Within HSE06, B3 BeTe (-1.5% uniaxial deformation along [110]) is found to have a calculated band gap of 2.53 eV. As measured, unstrained BeTe (zincblende, F-43m) has a band gap of 2.7 eV.

Within HSE06+D3, COSe (space group R3m) (on the lattice of COS) is found to have a lowest Γ-point phonon frequency excluding acoustic modes (imaginary reported as negative) of 86.21 cm⁻¹.

Within r²SCAN, the barium silver titanium fluoride BaAg$_{2}$TiF$_{8}$ (space group P2/m, No. 10) (under biaxial strain of +1.5% in the (100) plane) (remark: without LO-TO splitting) is found to have a highest-frequency Γ mode without LO–TO splitting of 590 cm⁻¹.

Zn$_{2}$AcPAs$_{2}$N$_{2}$ (space group Fmm2, No. 42) was studied in PBEsol, where its average volume per atom equals 16.9 A^3/atom.

BaSnN2 (space group I-42d) was studied in PBEsol, where its elastic stiffness coefficient c$_{13}$ equals 65.20 GPa, its elastic stiffness coefficient c$_{33}$ equals 78.75 GPa, its elastic stiffness coefficient c$_{44}$ equals 41.84 GPa, its Hill-averaged Poisson ratio equals 0.335, its longitudinal wave speed c$_{L}$ in a polycrystal equals 4.456 km/s and its isotropic aggregate V$_{S}$ equals 2.222 km/s.

Within r²SCAN, the lanthanum phosphide La$_{2}$P (space group I4$_{1}$/amd, No. 141) is found to have a product of resistivity and electron mean free path along the c direction of 21.38 10⁻¹⁶ Ω m².

the silver lanthanum oxide AgLaO$_{2}$ (space group P6$_{3}$/mmc, No. 194) was studied in SCAN+rVV10, where its calculated band gap equals 1.64 eV.

intermetallic Zr$_{2}$TaRh (space group P4/mmm, No. 123) was studied in PBEsol, where its average DOS within approximately ±0.2 eV of the Fermi level equals 0.885 states/eV per atom, its Fermi-surface average of v$_{F}$ equals 3.855 10⁵ m/s, its polarization-averaged intraband plasma energy equals 4.939 eV, its intraband plasma energy for polarisation parallel to the basal plane equals 5.387 eV, its intraband plasma energy for polarisation parallel to the c axis equals 3.890 eV and its direction-averaged ρλ equals 9.565 10⁻¹⁶ Ω m².

Within PET-OMat-S (machine-learned potential), In4P2NSb (space group P3m1) is found to have a bulk modulus of 54 GPa.

Within PBEsol, the vanadium iron boride VFeB$_{2}$ (space group Amm2, No. 38) (at p = 10 GPa) is found to have a lowest Γ-point phonon frequency excluding acoustic modes (imaginary reported as negative) of 282.9 cm⁻¹.

Within HSE06, Zn$_{2}$Ba$_{2}$AsSbF$_{2}$ (space group P4mm, No. 99) is found to have a calculated E$_{g}$ (direct) of 0.558 eV and an orientationally averaged effective hole mass (harmonic average) of 0.342 m0.

Within PBEsol, intermetallic V$_{2}$Al$_{3}$ (space group P$\bar{1}$, No. 2) is found to have an average DOS within approximately ±0.4 eV of the Fermi level of 0.493 states/eV per atom.